DFT results

Crystal & Symmetry & Functional & Mean atomic volume [Å^3/atom] & experiment \\
\hline
AgCuZnSiTe$_4$ & I$\bar{4}$ & r²SCAN+rVV10 & 27.7 & - \\
Sc$_5$AsTe$_5$ & C2/m & r2SCAN & 26.4 & - \\
Gd$_2$Hg & P6$_3$/mmc & r²SCAN+rVV10 & 27.3 & - \\
MnAl$_2$ & P4/mmm & r2SCAN & 15.3 & - \\
Gd$_2$Si$_2$O$_7$ & P2$_1$/c & BEEF-vdW & 12.4 & Gd2Si2O7 (P-1): volume = 12.29 Å³/atom (diffraction) \\
CuV$_4$O$_{11}$ & Cm & r²SCAN+U+rVV10 & 11.3 & - \\
ordered MgSe$_{0.5}$S$_{0.5}$ & I$\bar{4}$2d & r2SCAN & 24.4 & - \\
inverse spinel MgGa2O4 & Imma & r2SCAN & 10.1 & - \\